| formula | space group | functional | result | lab value |
|---|---|---|---|---|
| In3O | P-3m1 | linear response in PBEsol | electron-phonon coupling strength 1.15 | - |
| AlNbO3(0001) surface | P-6m2, No. 187 | r2SCAN | ionization potential 4.69 eV | - |
| Ca2Hg2Ti3GeO12 | P21/c | r2SCANh, of the electrons alone, at long wavelengths | optical refractive index 2.364; optical anisotropy Δn 0.087 | - |
| MgI2 | Ibam | HSE06+D3 | atomic volume 37.5 Å3/atom | MgI2 (P-3m1): volume = 34.18 Å³/atom (150 K, diffraction) |